vdW-DF-cx run on IrRh (space group P4/mmm, tetragonal), -2.25% biaxial strain in the (001) plane (remark: without LO-TO splitting) finished: highest Γ-point phonon frequency = 227 cm-1
DFT (r2SCAN) run on ordered PtCd0.5Zn0.5 (space group P4/mmm, tetragonal) (remark: without LO-TO splitting) finished: highest Γ-point phonon frequency = 209 cm-1
DFT (LDA) run on t-HfO2 (remark: without LO-TO splitting) finished: highest Γ-point phonon frequency = 686 cm-1; vs lab value: HfO2 (P21/c): highest zone-centre phonon 773 cm⁻¹ (Raman scattering)
DFT (LDA) run on 3C-SiC (remark: without LO-TO splitting) finished: highest Γ-point phonon frequency = 798 cm-1; vs lab value: highest zone-centre phonon 797.5 cm⁻¹ (3C (zinc blende), 292 K, FTIR reflectance)
PBE+D3(BJ) run on LaBi2 (space group Cmmm) (remark: without LO-TO splitting) finished: highest Γ-point phonon frequency = 126 cm-1
DFT (r2SCAN) run on Li3Ag5O4 (space group C2/m, monoclinic) (remark: without LO-TO splitting) finished: highest Γ-point phonon frequency = 864 cm-1
PET-OMat-S (machine-learned potential) run on Mo2SiN (space group P4/mmm, tetragonal) (remark: without LO-TO splitting) finished: highest Γ-point phonon frequency = 491 cm-1
CHGNet 0.3.0+D3(BJ) (machine-learned potential) run on inverse perovskite Ca3SnO, +1.5% uniaxial strain along [001] (remark: without LO-TO splitting) finished: highest Γ-point phonon frequency = 203 cm-1
DFT (LDA) run on NiSc (space group Pm-3m), -3% biaxial strain in the (001) plane (remark: without LO-TO splitting) finished: highest Γ-point phonon frequency = 210 cm-1
MACE-MPA-0 (machine-learned potential) run on Co4GeSi3 (space group R3), +1% uniaxial strain along [0001] (remark: without LO-TO splitting) finished: highest Γ-point phonon frequency = 401 cm-1
PET-MAD-S 1.6 (machine-learned potential) run on CuGaSeTe (space group I212121, orthorhombic), +1% biaxial strain in the (001) plane (remark: without LO-TO splitting) finished: highest Γ-point phonon frequency = 217 cm-1
r2SCAN+rVV10 run on osbornite (TiN) (remark: without LO-TO splitting) finished: highest Γ-point phonon frequency = 532 cm-1
DFT (PBE) run on HfGeO4 (space group P-4m2, tetragonal) (remark: without LO-TO splitting) finished: highest Γ-point phonon frequency = 708 cm-1
DFT (PBE) run on TaN (space group F-43m), on the lattice of HfN (remark: without LO-TO splitting) finished: highest Γ-point phonon frequency = 251 cm-1
CHGNet 0.3.0 (machine-learned potential) run on δ-WN (space group P-6m2), +3% biaxial strain in the (0001) plane, other dimensions held (remark: without LO-TO splitting) finished: highest Γ-point phonon frequency = 181 cm-1
DFT (PBEsol) run on Ge3Sn (space group P3m1) (remark: without LO-TO splitting) finished: highest Γ-point phonon frequency = 269 cm-1
PBE+D3 run on BAlAsSb (space group R3m, rhombohedral) (remark: without LO-TO splitting) finished: highest Γ-point phonon frequency = 590 cm-1
PET-OMat-S (machine-learned potential) run on InGaAlSb3 (space group Imm2, orthorhombic), +2% biaxial strain in the (100) plane (remark: without LO-TO splitting) finished: highest Γ-point phonon frequency = 298 cm-1
GFN1-xTB (tight binding) run on Si2GeN4 (space group P21/m, monoclinic), +2% uniaxial strain along [010], other dimensions held (remark: without LO-TO splitting) finished: highest Γ-point phonon frequency = 841 cm-1
DFT (LDA) run on CdCl2 (space group R-3m, rhombohedral), -0.75% uniaxial strain along [1-100] (remark: without LO-TO splitting) finished: highest Γ-point phonon frequency = 239 cm-1
DFT (LDA) run on BaMg2 (space group P63/mmc, hexagonal) (remark: without LO-TO splitting) finished: highest Γ-point phonon frequency = 233 cm-1
DFT (PBEsol) run on SrMg (space group Pm-3m) (remark: without LO-TO splitting) finished: highest Γ-point phonon frequency = 171 cm-1
SevenNet-0 (machine-learned potential) run on Ba2ZrNbO6 (space group P4/mmm, tetragonal) (remark: without LO-TO splitting) finished: highest Γ-point phonon frequency = 595 cm-1
PET-OMAD-S+D3(BJ) (machine-learned potential) run on ScBi2SbSe6 (space group R3m, rhombohedral) (remark: without LO-TO splitting) finished: highest Γ-point phonon frequency = 263 cm-1
PET-MAD-S 1.6 (machine-learned potential) run on V4Au5 (space group I4/mmm, tetragonal) (remark: without LO-TO splitting) finished: highest Γ-point phonon frequency = 291 cm-1
PET-MAD-S 1.6+D3(BJ) (machine-learned potential) run on Pt3S2Se4 (space group C2/m, monoclinic), -2.4% biaxial strain in the (001) plane (remark: without LO-TO splitting) finished: highest Γ-point phonon frequency = 324 cm-1
DFT (PBE) run on α-MnS (space group Fm-3m, cubic) (remark: not the ground state; without LO-TO splitting) finished: highest Γ-point phonon frequency = 221 cm-1; vs lab value: highest zone-centre phonon 185 cm⁻¹ (rock salt, infrared reflectance)
DFT (PBEsol) run on ordered Li3OCl0.5Br0.5 (space group P4/mmm, tetragonal), -2% biaxial strain in the (001) plane (remark: without LO-TO splitting) finished: highest Γ-point phonon frequency = 584 cm-1
PET-OMAD-S (machine-learned potential) run on ordered TaSi0.75Ge0.25 (space group Cmmm, orthorhombic) (remark: without LO-TO splitting) finished: highest Γ-point phonon frequency = 391 cm-1
DFT (PBEsol) run on CoMo (space group Pm-3m, cubic) (remark: without LO-TO splitting) finished: highest Γ-point phonon frequency = 147 cm-1
revPBE+D3(BJ) run on anatase-type SnO2, +2.4% biaxial strain in the (001) plane (remark: without LO-TO splitting) finished: highest Γ-point phonon frequency = 656 cm-1; vs lab value: unstrained SnO2 (rutile, P42/mnm): highest zone-centre phonon 779.5 cm⁻¹ (powder, 80 K, Raman spectroscopy)
DFT (PBE) run on PtNi3GeSi3 (space group Pm, monoclinic) (remark: without LO-TO splitting) finished: highest Γ-point phonon frequency = 388 cm-1